DFT results

Within r2SCAN+U, Na3MoO4 [Pmn21] is found to have a bulk modulus of 42 GPa. Within r²SCAN, Al(IO3)3 [P63] is found to have a shear modulus of 24 GPa and a Young's modulus of 61 GPa. HfZrN [P3m1] (spin-paired calculation) was studied in r²SCAN, where its bulk modulus equals 171 GPa. Within r²SCAN, the (112) surface of HfZrSb [I4/mmm] is found to have a work function of 3.88 eV. ErPtSi [Pnma] was studied in r²SCAN, where its bulk modulus equals 147 GPa. Fe8Co2Ga(601) surface [C2/m] was studied in r²SCAN, where its surface energy equals 2.42 J/m². Within r2SCAN+rVV10, Ge is found to have a computed band gap of 0.45 eV. Cu2NiSiO5 [C2/m] was studied in r2SCAN+U, where its volume equals 11.2 Å³ per atom. Within r²SCAN, Sr4Hf3O10 [I4/mmm] is found to have a density of 7.05 g/cm³, an energy above competing phases of 30 meV/atom and a cohesive energy of 6.76 eV/atom. Within HSE06, K2Pb(OH)6 [R-3] is found to have a computed band gap of 3.82 eV. mullite-type Bi2Al4O9 was studied in the RPA on the volume (on r2SCAN's orbitals), where its volume by the RPA equals 12.02 Å³ per atom. Experimentally, it has a volume of 11.90 Å³/atom (diffraction). MgAlCrO4 spinel [Imma] was studied in HSE06, where its volume equals 9.9 Å³ per atom. Within r²SCAN, Sc3Co8Sn [R3m] (remark: not an altermagnet) is found to have a spin polarisation of a current along its best direction of 0.00 %, a largest altermagnetic splitting of 0.00 eV and a mean altermagnetic splitting of 0.000 eV. Nb2Fe3Ga [P63/mmc] was studied in r²SCAN, where its formation energy equals -0.19 eV per atom. Within r2SCAN+U+rVV10, Cs6Na2MnW6O24·12H2O [R-3m] is found to have a volume of 13.0 Å³ per atom. Zr5CuSb3(0001) surface [P63/mcm] was studied in r²SCAN, where its work function equals 3.26 eV.